compound	space group	method	mean atomic volume [Å³ per atom]	experiment
Ta₄Nb₅In	P4/mmm	r2SCAN	18	-
Sc₄MgRuGa₂	R3̄m	r2SCAN	19	-
Ca₂PtZn₇	P4̄m2	r2SCAN	18	-
Ru₃Al₂Ge	Cmmm	r2SCAN	13	-
KAg₃Cd(CN)₆	P312	r2SCAN	20	-
La₃Pt₂Cu₄	C2/m	r2SCAN	21	-
Li2NpCl6	P42/mnm	r²SCAN+U	24	-
Sr₇CaMn₃Ti₅O₂₄	Cm	r²SCAN+U	12	-
Sr8Pd3Ag2	Cmmm	r2SCAN	34	-
FeSb₄O₁₂	P1	r²SCAN+U	12	-
La₂PtCuZn₄	Amm2	r2SCAN	19	-
Tl₃Ce₂YS₆	C2/m	r²SCAN+rVV10	27	-
TiPt₆Sb	P4/mmm	r2SCAN	16	-
Fe₅Ga	Cmmm	r2SCAN	12	-
KAgSe	P6₃/mmc	r²SCAN+rVV10	26	KAgSe (P4/nmm): volume 25.84 Å³/atom (diffraction)
CuMnS2	Pmma	r2SCAN	17	-
V₅Ge₃B	P6₃/mcm	r2SCAN	13	-
GdBiCr₂O₈	Imm2	r²SCAN+U	14	-
Pa₂PuO₆	P3̄m1	r2SCAN	14	-
Na6FeH8	Fm-3m	r2SCAN	12	-
In₁₂Sn₃Sb	P4/mmm	r2SCAN	27	-
Co₆OF₁₁	Amm2	r²SCAN+U	11	-
Nb4NiC2	Cmcm	r2SCAN	13	-
La₂MgAg₃	P3̄m1	r2SCAN	25	-